DFT results

With hybrid DFT (HSE06), we obtain for Zn3Al2S5Se in R3 (-0.5% (0001) biaxial strain) a computed bandgap energy of 3.5 eV.
Calculations on CaYIr4 in F-43m (+2% (001) biaxial strain) with DFT (r2SCAN) yield a computed bandgap energy of 0.0 eV.
With hybrid DFT (HSE06), we obtain for GaAl2As3 in I-4m2 (1 GPa) a computed bandgap energy of 2.1 eV.
With DFT (r2SCAN), we obtain for Ba3Y4O9 in R3 a computed bandgap energy of 3.9 eV. In experiments on Ba3Y4O9 (R3), the band gap is 5.59 eV (powder, diffuse reflectance).
With HSE12s, we obtain for ZrTa2C in C2/m a computed bandgap energy of 0.0 eV.
Calculations on B3N2P in P3m1 with rev-vdW-DF2 (remark: doubtful: the gap is so narrow that the bands may be crossed or inverted) yield a computed bandgap energy of 0.0 eV.
Calculations on D03 Fe3Al (+1.2% (111) biaxial strain) with r²SCAN+SOC yield a computed bandgap energy of 0.0 eV. Experiment gives unstrained Fe3Al (Fm-3m) a band gap of 0 eV (metallic, no gap).
Calculations on YPdP in P63/mmc (on the lattice of LaPdP) with hybrid DFT (HSE06) yield a computed bandgap energy of 0.0 eV.
With evGW@r²SCAN, we obtain for Na2LiSe3 in Cm a computed bandgap energy of 3.2 eV.
With hybrid DFT (HSE06), we obtain for HfPbGe2O8 in Pmmm (keeping the HfSnGe2O8 lattice) a computed bandgap energy of 2.6 eV.
With DD-RSH-CAM, we obtain for Cd2Zn3O5 in Cm a computed bandgap energy of 2.4 eV. Experimentally, Cd0.4Zn0.6O (alloy, wurtzite, P63mc) has an optical gap of 2.95 eV (direct, electrodeposited polycrystalline film, optical transmission).
With hybrid DFT (HSE06), we obtain for Mg2V2O7 in C2/m a computed bandgap energy of 4.0 eV.
Calculations on Ca2Mg2SeS3 in Amm2 with DD-r²SCANH yield a computed bandgap energy of 4.5 eV.
Calculations on TaTiC2 in P-6m2 with DFT (r2SCAN) yield a computed bandgap energy of 0.0 eV.
Calculations on Hf3Ti3MoW2Cu3 in Imm2 with hybrid DFT (HSE06) yield a computed bandgap energy of 0.0 eV.
With DFT (r2SCAN), we obtain for Mg2La2Ag2SiGe3 in C2 a computed bandgap energy of 0.0 eV.